## Sr2NiCuSn4 in Amm2
r2SCAN meta-GGA results
volume: 24.9 Å³/atom

## cubic Cs₂LiEuBr₆ in No. 225
r²SCAN+rVV10 results
volume: 33.6 Å³/atom

## Mg2MnAl3S8 in R-3m
r2SCAN meta-GGA results
volume: 19.0 Å³/atom

## monoclinic BaGa₂O₄ in No. 5
r2SCAN meta-GGA results
volume: 17.4 Å³/atom

## monoclinic C₆Br₂F₄ in No. 14
r²SCAN+rVV10 results
volume: 15.1 Å³/atom
measured: volume = 15.88 Å³/atom (120 K, diffraction)

## monoclinic AgNb₁₃O₃₃ in No. 5
r2SCAN meta-GGA results
volume: 14.1 Å³/atom

## tetragonal Hf₅MnSn₂ in No. 140
r2SCAN meta-GGA results
volume: 20.9 Å³/atom

## monoclinic Ba₄In₃ in No. 15
r2SCAN meta-GGA results
volume: 40.4 Å³/atom

## monoclinic KNaFeBr₄ in No. 4
r²SCAN+U+rVV10 results
volume: 30.1 Å³/atom

## trigonal ZrP₂O₆F₂ in No. 164
r²SCAN+rVV10 results
volume: 13.4 Å³/atom

## monoclinic CdMnBr₄ in No. 10
r²SCAN+U+rVV10 results
volume: 27.8 Å³/atom

## hexagonal CaPdO₃ in No. 182
r2SCAN meta-GGA results
volume: 13.5 Å³/atom